With PET-OMat-S (machine-learned potential), we obtain for Cd2Zn3S4Te in R3m a formation energy of -0.61 eV/atom.
Calculations on a Cs-for-Ba substitution in trigonal Ba2SrZr3O9 in P-3m1 (1 in 4) with GGA-PBE yield a lattice constant a of 5.986 Å, a lattice constant c of 7.307 Å, a mean distance from the doped site to its 12 nearest neighbours of 3.048 Å and a change in volume per atom of 0.877 %.
Calculations on a neutral C-site vacancy (next to 3 Si and 1 Ti) in trigonal TiSiC2 in P3m1 (36-atom cell) with GGA-PBEsol yield a mean outward shift of the defect site's first shell of neighbours of -0.055 Å and a largest shift of a host atom of 0.390 Å.
With GW (G0W0 from PBEsol), we obtain for tetragonal CsKH2F4 in I422 a calculated band gap of 10.31 eV.
With SevenNet-0 (machine-learned potential), we obtain for orthorhombic NaO4Cl a volume of 14.2 Å³/atom. As measured, it has a volume of 13.58 Å³/atom (diffraction).
Calculations on the (010) orthorhombic TiW2 surface in Cmmm (20.2 Å film) with GGA-PBEsol yield a work function of 4.64 eV.
Calculations on neutral C at an interstitial site in rhombohedral Li3Ga2 in R-3m (35-atom cell) with GGA-PBEsol yield a density of states within about 0.4 eV of the Fermi level of 0.209 states/eV per atom.
With GGA-PBEsol, we obtain for a neutral Te-site vacancy (site 6 of 6) in a sheet of BiSb3Te6 (20-atom cell) a height between the outermost atoms of 7.337 Å, a mean outward shift of the defect site's first shell of neighbours of -0.062 Å and a largest shift of a host atom of 0.202 Å.
With DFT-LDA, we obtain for tetragonal CuCrTe2 in P-4m2 a net magnetic moment of 0.75 μB/atom.
Calculations on the (100) monoclinic Te5Se surface in C2 (11.7 Å film) with GGA-PBE yield a calculated smallest direct gap of 0.636 eV.
Calculations on the (11-20) surface of In2AlP2As in P3m1 (8.3 Å film) with GGA-PBE yield a surface energy of 0.52 J/m2.
With GGA-PBE, we obtain for the (010) marcasite iron ditelluride surface (18.5 Å film) (remark: doubtful) a work function of 4.58 eV.
Calculations on the (11-20) surface of Ga5As2Sb3 in R3m (6.4 Å film) with GGA-PBE yield a calculated band gap of 0.24 eV.
With RPBE, we obtain for a sheet of Ta2Rh2TeS7 (remark: doubtful) an electron affinity of 4.83 eV.
With GGA-PBE, we obtain for the (11-20) rhombohedral AlBN2 surface in R3m (4.3 Å film) an electron affinity of 3.74 eV.
With PET-MAD-S 1.6 (machine-learned potential), we obtain for cubic Ba2ZrTiO6 in Fm-3m (remark: doubtful: the cell and its end members may not have kept one structure) an energy of mixing from BaZrO3 and BaTiO3 in the Pm-3m structure of -2.749 meV/atom.
Calculations on a N-for-C substitution (site 2 of 3) in 6H-silicon carbide in P63mc (1 in 24) with GGA-PBE (remark: doubtful) yield a net spin moment of the cell of 0.254 μB and a largest spin moment on one atom of 0.013 μB.
Calculations on the (0001) surface of C40 TaSi2 in P6422 (8.8 Å film) with GGA-PBE yield a density of states within about 0.2 eV of the Fermi level of 0.801 states/eV per atom.
With GGA-PBEsol, we obtain for the (11-20) face of rhombohedral Ba2N (dibarium nitride) in R-3m (9.8 Å film) a density of states within about 0.2 eV of the Fermi level of 0.450 states/eV per atom.
Calculations on the (110) bcc indium surface (13.5 Å film) with GGA-PBE yield a calculated band gap of 0.00 eV. In experiments on bulk In (I4/mmm), the band gap is 0 eV (a metal, no gap).
Calculations on the (0001) face of trigonal CO2 (carbon dioxide) in P3221 (4.6 Å film) with GGA-PBEsol yield a calculated smallest direct gap of 5.580 eV.
Calculations on fluorite ceria with MACE-MPA-0 (machine-learned potential) yield a formation energy of -3.62 eV/atom. When it is measured, the formation enthalpy is -1084 kJ/mol (298 K).
Calculations on a free-standing 2D crystal of Bi2Sb2Te5Se with GGA-PBE yield a calculated band gap of 0.76 eV.
With r2SCAN+rVV10, we obtain for a free-standing 2D crystal of orthorhombic PbBr2 (lead bromide) in Cmce (2 layers) a calculated band gap of 3.05 eV. In experiments on bulk PbBr2 (Pnma), the optical gap is 3.93 eV (8 K, two-photon excitation spectroscopy).